neodymium monoselenide (NdSe) in Fm-3m, No. 225 (on the lattice of NdTe) was studied in PET-OMat-S (machine-learned potential) (remark: without LO-TO splitting), where its highest phonon wavenumber at q = 0 (without LO–TO splitting) equals 115 1/cm.
rutile (titanium dioxide) (+1.5% uniaxial strain along [001], other dimensions held) was studied in HSE, where its calculated E_gap equals 3.36 eV. Measurements on unstrained TiO2 (rutile, P42/mnm) find a band gap of 3.1 eV (nominal reported gap).
Within rev-vdW-DF2+U, BaSrZr2O6 in Pmm2 is found to have a conduction-band effective mass of 0.59 m_e.
Within PET-MAD-S 1.6 (machine-learned potential), Ta2O5 in Cmmm (+2% biaxial strain in the (100) plane) is found to have a strain-induced change in total energy of 15.83 meV/atom and an average in-plane stress (tensile positive) of 8.889 GPa.
Mn2GaAlSn2 in P4mm, No. 99 was studied in LDA (remark: doubtful: the result may owe much to the strain of another method's geometry), where its total magnetic moment per atom equals 0.74 μB/atom.
Within GGA-PBE, a sheet of MnFeBr4 (+2% uniaxial strain in its plane, at right angles to a shortest lattice vector) (remark: doubtful: it includes the strain energy of another functional's geometry) is found to have a strain-induced change in total energy of -2.881 meV/atom.
InGaAl2O6 in Cm (-1% biaxial strain in the (010) plane) was studied in r²SCAN, where its calculated E_gap equals 3.74 eV.
Cu2SnGeO6 in R3, No. 146 was studied in GGA-PBEsol, where its calculated E_gap equals 0.00 eV.
ordered PbS0.5Se0.5 in P4/mmm, No. 123 (+2.4% biaxial strain in the (110) plane) was studied in PBEsol+SOC (remark: doubtful: the gap is so narrow that the bands may be crossed or inverted), where its calculated direct band gap equals 0.058 eV. As measured, unstrained PbS0.5Se0.5 (alloy, Fm-3m) has a band gap of 0.33 eV (300 K).
Within GGA-PBE, Nd2O2Se in P-3m1 (-1% biaxial strain in the (0001) plane) is found to have a calculated E_gap of 0.00 eV.
Within PET-OMat-S (machine-learned potential), TiSi2C3 in P3m1, No. 156 is found to have a VRH shear modulus G of 91.68 GPa, a Hill-averaged Young's modulus of 235.7 GPa, a c11 of 362.5 GPa, a c12 of 103.7 GPa, a c13 of 82.48 GPa and a c33 of 384.1 GPa.
In2AlP3 in P-3m1, No. 164 (P-3m1 order with 33% unlike pairs) was studied in LDA, where its electronic density of states near the Fermi level (within about 0.4 eV) equals 0.426 states/eV per atom.